{"compound": "tetragonal plutonium(III) oxyfluoride", "space_group": "P4/nmm", "system": "chlorine substituting for oxygen (Cl_O), 1-in-8 replacement", "method": "GGA-PBEsol", "cell parameter a [angstrom]": 3.996, "cell length c [angstrom]": 5.698, "mean dopant–neighbour distance over the 4 closest atoms [angstrom]": 2.539, "ΔV/V (per-atom volumes) [%]": 5.464}
{"compound": "BeCuGaSe3", "space_group": "Cm", "method": "GGA-PBEsol", "remark": "doubtful", "low-frequency dielectric constant": 11.6}
{"compound": "tetragonal AgCuGeTe4Zn", "space_group": "I-4", "system": "gold substituting for silver (Au_Ag), 1-in-4 replacement", "method": "r2SCAN meta-GGA", "DOS within ~0.4 eV of E_F [states/eV per atom]": 0.149}
{"compound": "orthorhombic CoLa3", "space_group": "Pnma", "system": "(001) facet, film thickness 16.2 Å", "method": "vdW-DF2", "computed band gap E_g [eV]": 0.00, "experiment": "bulk CoLa3 (Pnma): band gap 0 eV (a metal, no gap)"}
{"compound": "hR24-WB3", "space_group": "R-3m", "method": "HISS", "DOS within ~0.4 eV of E_F [states/eV per atom]": 0.072}
{"compound": "orthorhombic AgF8GaNi2", "space_group": "Cmmm", "system": "neutral gallium on the nickel site (Ga_Ni), 24 atoms per supercell", "method": "GGA-PBEsol", "net μ_spin per cell [μB]": 5.031, "largest local magnetic moment (spin contribution) [μB]": 1.543}
{"compound": "triclinic K2PbSSe", "space_group": "P-1", "system": "arsenic substituting for selenium (As_Se), 1-in-6 replacement", "method": "GGA-PBEsol", "remark": "doubtful: it relaxed to a cell whose proportions differ from the given one's by over 8%", "net μ_spin per cell [μB]": 0.993, "largest local magnetic moment (spin contribution) [μB]": 0.276}
{"compound": "rhombohedral InS2Te", "space_group": "R-3m", "system": "(10-10) facet, film thickness 4.4 Å", "method": "GGA-PBEsol", "⟨d_NN⟩ [angstrom]": 2.475, "z_max − z_min of the slab's atomic positions [angstrom]": 4.201, "minimum nearest-neighbour distance [angstrom]": 2.386}